Calculated properties

Al$_2$Cu (001) (space group Immm), 16.6 Å film
functional: RPBE
work function Φ: 4.03 eV

3R-tantalum(IV) sulfide, nanosheet, 2 layers
functional: PBE+D3(BJ)
cleaving energy: 0.57 J/m^2

calcium fluoride (space group Fm$\bar{3}$m), $\mathrm{La_{Ca}}$ center, 1 in 8
functional: revPBE
calculated widest gap in the density of states around E$_F$: 6.778 eV
calculated highest occupied to lowest unoccupied eigenvalue gap: 0.000 eV
expt.: undoped CaF2 (Fm-3m): optical gap = 11.2 eV (VUV reflectance)

InGaS$_2$ (space group R3m)
functional: vdW-DF
formation energy from the elements: -0.69 eV per atom

Si$_2$CN$_4$ (100) (space group Aea2), 8.3 Å film
functional: PBEsol
CBM depth below vacuum: 2.95 eV

InAlGa3N5 (space group P2/m)
functional: PBEsol
atomic volume: 9.8 Å³/atom

HfNi$_2$Sb (space group P6$_3$/mmc)
functional: PBEsol
D(E) averaged from about 0.4 eV below to about 0.4 eV above E$_F$: 0.590 states/eV per atom

HfZr$_2$TiO$_8$ (space group P$\bar{4}$2m)
functional: PBE
mean clamped-ion dielectric constant: 5.693

Y$_2$Sc$_3$AlN$_6$ (space group C2/m)
functional: rVV10
remark: doubtful: the gap is so narrow that the bands may be inverted
CBM effective mass: 0.25 m_0

cubic lanthanum oxyfluoride (space group F$\bar{4}$3m)
functional: PBE
calculated electronic band gap: 4.82 eV

vanadium dioxide(B) (space group C2/m), (001) surface plane, 6.2 Å film
functional: r2SCAN+D3(BJ)-ATM
remark: doubtful: it includes the strain energy of another functional's geometry
surface energy per unit area: 0.83 J/m^2

RuCoNiPdSi8 (space group R3m)
functional: PBE
formation energy from the elements: -0.34 eV per atom

InAl$_3$As$_4$ (space group Cc)
functional: r²SCAN
hole eff. mass (directional harmonic avg.): 0.258 m_0

CoPdSi (space group P-62m), As substituting for Si (next to 6 Co and 3 Pd), 1 in 9
functional: PET-OMat-S (machine-learned potential)
energy of substitution: 0.77 eV

tungsten telluride, $\mathrm{P_{Te}}$ center in a sheet, 1 in 24
functional: PBEsol
lattice parameter a: 3.477 Å
out-of-plane distance between the outermost atoms: 3.777 Å
average nearest-neighbor distance at the 3-coordinate dopant site: 2.407 Å
change in the in-plane area per atom: -0.640 %

Pt$_4$Al$_3$Ge (space group R3)
functional: MACE-MPA-0 (machine-learned potential)
atomic volume: 14.9 Å³/atom